1. sodium orthoantimonate (Na₃SbO₄) (I-43m): SevenNet-l3i5+D3(BJ) (machine-learned potential) cell volume per atom 13.3 Å³/atom [measured: Na3SbO4 (P2/c): volume 12.21 Å³/atom (diffraction)]
2. V₆Cr₂Mo₃In intermetallic (Immm), at 6 GPa: r2SCAN cell volume per atom 13.6 Å³/atom
3. PdNb2O6 (C2/m): HSE06 cell volume per atom 12.6 Å³/atom
4. Ba₄AsI₅ (Immm): r2SCAN cell volume per atom 47.3 Å³/atom
5. TlYbF₃ (thallium ytterbium fluoride) (Pm-3m): r2SCAN cell volume per atom 16.5 Å³/atom
6. Ti4CoCu8Al3 (P4/mmm): EAM (force field) (remark: doubtful: it relaxed to a cell whose proportions differ from the given one's by over 8%) cell volume per atom 14.3 Å³/atom
7. ordered BaCaZnAs₀.₅P₀.₅Bi (Cm), at 3 GPa: PET-OMat-S+D3(BJ) (machine-learned potential) cell volume per atom 27.0 Å³/atom
8. AlBiO₃ (aluminum bismuth oxide) (C2/m), -2% biaxial strain parallel to (001): r2SCAN cell volume per atom 11.9 Å³/atom
9. Nb₃IrPdIn₃ intermetallic (P-6): r2SCAN cell volume per atom 18.6 Å³/atom
10. SnGeSeTe (R3m), -2% biaxial strain in the (10-10) plane: MACE-MPA-0 (machine-learned potential) cell volume per atom 28.0 Å³/atom
11. Sn4PbSiN2 (P2/m): PBEsol cell volume per atom 19.5 Å³/atom
12. NaMg2AlSeS3 (Cm), +1% biaxial strain in the (010) plane: HSE06 cell volume per atom 23.8 Å³/atom
13. Cu₃AsS₄ (P-43m): PBEsol cell volume per atom 17.1 Å³/atom [measured: Cu3AsS4 (Pmn21): volume 18.37 Å³/atom (diffraction)]
14. beta-quartz silica: PBEsol cell volume per atom 14.0 Å³/atom [measured: volume 13.23 Å³/atom (diffraction)]
15. Ir₃Si (iridium silicide) (I4/mcm), +4.5% biaxial strain parallel to (001): PET-OMAD-S (machine-learned potential) cell volume per atom 14.2 Å³/atom
16. Zn₄AtI₇ (Cm): LDA cell volume per atom 30.7 Å³/atom
17. NaBi intermetallic (P6₃/mmc): PBEsol cell volume per atom 29.7 Å³/atom
18. Ti4VN4 (I4/m): r2SCAN cell volume per atom 10.2 Å³/atom
19. RbCuCaS₂ (rubidium copper calcium sulfide) (Cmme): HSE06 cell volume per atom 29.9 Å³/atom
20. Co₃GaAl₂In intermetallic (C2/m), -4.5% biaxial strain parallel to (001): PET-OMat-S (machine-learned potential) cell volume per atom 13.4 Å³/atom
21. Ga4NP2As (P3m1): GFN1-xTB (tight binding) cell volume per atom 20.5 Å³/atom
22. In₄CuO₇ (indium copper oxide) (C2/m), at 4 GPa: r2SCAN cell volume per atom 12.9 Å³/atom
23. 1T-VS2 (P-3m1), at 6 GPa: SCAN+rVV10 cell volume per atom 15.4 Å³/atom
24. Hf₂CoAl₄ intermetallic (Cm): PBEsol cell volume per atom 16.3 Å³/atom